* Sn4Te3Se [Pm-3m]: PET-MAD-S 1.6 (machine-learned potential) shear modulus (Hill average) 21.22 GPa, Young's modulus (Hill average) 54.18 GPa, Poisson's ratio (Hill average) 0.276, longitudinal speed of sound in a polycrystal 3.328 km/s, transverse speed of sound in a polycrystal 1.850 km/s, elastic Debye temperature 194.5 K
* ordered Mg0.5Zn0.5Al2O4 [F-43m, No. 216]: MACE-MPA-0 (machine-learned potential) shear modulus (Hill average) 98.86 GPa, Young's modulus (Hill average) 253.1 GPa, highest zone-centre vibration of the computed cell 726.6 cm⁻¹, energy of mixing from ZnAl2O4 and MgAl2O4 in the Fd-3m structure -3.494 meV/atom, Poisson's ratio (Hill average) 0.280, longitudinal speed of sound in a polycrystal 9.033 km/s
* ordered Cs0.5Rb0.5CdBr3 [Fm-3m, No. 225]: rev-vdW-DF2 shear modulus (Hill average) 13.60 GPa, Young's modulus (Hill average) 35.16 GPa, highest zone-centre vibration of the computed cell 182.0 cm⁻¹, Poisson's ratio (Hill average) 0.293, longitudinal speed of sound in a polycrystal 3.209 km/s, transverse speed of sound in a polycrystal 1.738 km/s
* ordered In0.8Ga0.2Te [R-3m, No. 166]: SevenNet-0 (machine-learned potential) shear modulus (Hill average) 13.32 GPa, Young's modulus (Hill average) 35.15 GPa, elastic constant C11 48.08 GPa, elastic constant C12 22.22 GPa, elastic constant C13 27.14 GPa, elastic constant C33 43.38 GPa
* NaScAg2AsP [P321, No. 150]: PET-MAD-S 1.6 (machine-learned potential) shear modulus (Hill average) 34.60 GPa, Young's modulus (Hill average) 88.19 GPa, highest zone-centre vibration of the computed cell 281.6 cm⁻¹, energy of mixing from NaScAg2As2 and NaScAg2P2 in the P-62m structure 4.709 meV/atom, Poisson's ratio (Hill average) 0.275, longitudinal speed of sound in a polycrystal 4.427 km/s
* Au9Cd3Sn2Pb [R3, No. 146]: MACE-MPA-0 (machine-learned potential) shear modulus (Hill average) 9.84 GPa, Young's modulus (Hill average) 28.18 GPa, highest zone-centre vibration of the computed cell 130.8 cm⁻¹, Poisson's ratio (Hill average) 0.432, longitudinal speed of sound in a polycrystal 2.553 km/s, transverse speed of sound in a polycrystal 0.883 km/s
* CuInSe2 [P3m1, No. 156]: PET-MAD-S 1.6 (machine-learned potential) shear modulus (Hill average) 18.45 GPa, Young's modulus (Hill average) 49.80 GPa, elastic constant C11 88.73 GPa, elastic constant C12 47.65 GPa, elastic constant C13 29.88 GPa, elastic constant C33 104.2 GPa [experiment: CuInSe2 (I-42d): shear modulus = 21.81 GPa (polycrystal, 295 K, from pulse-echo speeds of sound); CuInSe2 (chalcopyrite, I-42d): Young's modulus = 68.8 GPa (ultrasound)]
* ordered GeS1.75Se0.25 [P3m1, No. 156]: PET-OMAD-S+D3(BJ) (machine-learned potential) shear modulus (Hill average) 27.48 GPa, Young's modulus (Hill average) 69.35 GPa, elastic constant C11 155.4 GPa, elastic constant C12 50.49 GPa, elastic constant C13 19.47 GPa, elastic constant C33 43.21 GPa
* cubic SrHfO3: PBEsol shear modulus (Hill average) 104.8 GPa, Young's modulus (Hill average) 262.2 GPa, elastic constant C11 375.5 GPa, elastic constant C12 76.18 GPa, elastic constant C44 82.23 GPa, Poisson's ratio (Hill average) 0.252 [experiment: SrHfO3 (Pnma): Young's modulus = 219.8 GPa (polycrystal); SrHfO3 (orthorhombic perovskite, Pnma): shear modulus = 87.9 GPa (ceramic, 298 K, 91% dense, ultrasonic pulse-echo)]
* ordered In0.5Ga0.5N [Pmn2_1, No. 31]: PBEsol shear modulus (Hill average) 74.97 GPa, Young's modulus (Hill average) 193.9 GPa
* Cd4Se3S [P-43m]: r2SCAN shear modulus (Hill average) 15.86 GPa, Young's modulus (Hill average) 43.32 GPa, energy of mixing from CdSe and CdS in the F-43m structure 4.060 meV/atom, Poisson's ratio (Hill average) 0.366, longitudinal speed of sound in a polycrystal 3.755 km/s, transverse speed of sound in a polycrystal 1.728 km/s
* Zn2Zr4NiPdIn2 [Amm2]: SevenNet-l3i5 (machine-learned potential) (remark: doubtful: it relaxed to a cell whose proportions differ from the given one's by over 8%) shear modulus (Hill average) 22.11 GPa, Young's modulus (Hill average) 61.66 GPa, highest zone-centre vibration of the computed cell 220.2 cm⁻¹, Poisson's ratio (Hill average) 0.394, longitudinal speed of sound in a polycrystal 4.050 km/s, transverse speed of sound in a polycrystal 1.692 km/s
* ordered In0.75Ga0.25Sb [P-43m, No. 215]: PBEsol (remark: doubtful: the k-mesh, or the interpolation on it, may be too coarse) shear modulus (Hill average) 14.69 GPa, Young's modulus (Hill average) 39.72 GPa, Poisson's ratio (Hill average) 0.352, Vickers hardness (empirical estimate) 2.218 GPa, longitudinal speed of sound in a polycrystal 3.376 km/s, transverse speed of sound in a polycrystal 1.612 km/s
* InScGaN3 [Cm, No. 8]: MACE-MPA-0 (machine-learned potential) shear modulus (Hill average) 50.84 GPa, Young's modulus (Hill average) 133.4 GPa, highest zone-centre vibration of the computed cell 614.9 cm⁻¹, Poisson's ratio (Hill average) 0.312, longitudinal speed of sound in a polycrystal 5.907 km/s, transverse speed of sound in a polycrystal 3.085 km/s
* ordered Sc0.6In0.4N [I4/mmm, No. 139]: SevenNet-l3i5 (machine-learned potential) shear modulus (Hill average) 108.0 GPa, Young's modulus (Hill average) 272.6 GPa, elastic constant C11 340.4 GPa, elastic constant C12 103.3 GPa, elastic constant C13 125.1 GPa, elastic constant C33 327.1 GPa
* Cs4Cd3PbBr12 [Im-3m, No. 229]: PET-OMat-S (machine-learned potential) shear modulus (Hill average) 9.37 GPa, Young's modulus (Hill average) 24.66 GPa, highest zone-centre vibration of the computed cell 158.6 cm⁻¹, energy of mixing from CsPbBr3 and CsCdBr3 in the Pm-3m structure -0.264 meV/atom, Poisson's ratio (Hill average) 0.316, longitudinal speed of sound in a polycrystal 2.775 km/s